Calculated properties

Calculations on trigonal Th₂N₃H (space group P3m1, #156) with r2SCAN+rVV10 yield a volume per atom of 14.1 Å³/atom.
With r²SCAN, we obtain for trigonal Nd₄PO₄Cl (space group P3̄m1, #164) a volume per atom of 19.5 Å³/atom.
With r2SCAN+rVV10, we obtain for monoclinic TlCdAsS₃ (space group C2/m, #12) a volume per atom of 24.7 Å³/atom.
With r2SCAN+U, we obtain for Ba2CuFeO5 (space group P4/mmm) a volume per atom of 13.7 Å³/atom.
Calculations on tetragonal Ga₂HfZrSe₂ (space group P4mm, #99) with r2SCAN+rVV10 yield a volume per atom of 18.9 Å³/atom.
Calculations on monoclinic Si₁₇P₁₀S₃ (space group Pm, #6) with r²SCAN yield a volume per atom of 22.6 Å³/atom.
With r²SCAN, we obtain for cubic cadmium orthosilicate (space group Fd3̄m, #227) a volume per atom of 11.7 Å³/atom.
Calculations on trigonal Bi₂MnO₆ (space group P312, #149) with r2SCAN+U yield a volume per atom of 13.3 Å³/atom.
Calculations on h-ZrRuP (space group P-62m) with r²SCAN yield a volume per atom of 15.2 Å³/atom.
Calculations on rock-salt manganese(II) oxide with r2SCAN+U yield a volume per atom of 11.0 Å³/atom. Measurements on MnO (Fm-3m) find a volume of 10.96 Å³/atom (diffraction).
With r2SCAN+rVV10, we obtain for Mg4PCl5 (space group C2/m) a volume per atom of 21.0 Å³/atom.
With rev-vdW-DF2, we obtain for α-hafnium nitride iodide a volume per atom of 23.9 Å³/atom.